Computed values

Within rVV10, Ir2PtCu in P4/mmm is found to have a volume of 14.6 Å³/atom.
Within r²SCAN, tetragonal calcium titanate perovskite ((001) in-plane biaxial strain of -1.5%) is found to have a volume of 11.0 Å³/atom. Experiment gives unstrained CaTiO3 (I4/mcm) a volume of 11.76 Å³/atom (298 K, diffraction).
Sn3GeSi2 in C222 was studied in GGA-PBEsol (remark: doubtful: it relaxed to a cell whose proportions differ from the given one's by over 8%), where its volume equals 27.4 Å³/atom.
Within r2SCAN+D3(BJ), AgH4WNTe4 in I-4 is found to have a volume of 21.6 Å³/atom.
Mn6Fe3Co2Ni in Cm was studied in HSE06, where its volume equals 10.0 Å³/atom.
Within r²SCAN, K2ZnGeSe4 in P4/nbm is found to have a volume of 26.4 Å³/atom.
Ti3Ni in Pm-3n was studied in MACE-MPA-0 (machine-learned potential), where its volume equals 15.0 Å³/atom.
Within MEAM (force field), CoNi3 in P-6m2 ((0001) in-plane biaxial strain of +1.5%) is found to have a volume of 11.2 Å³/atom.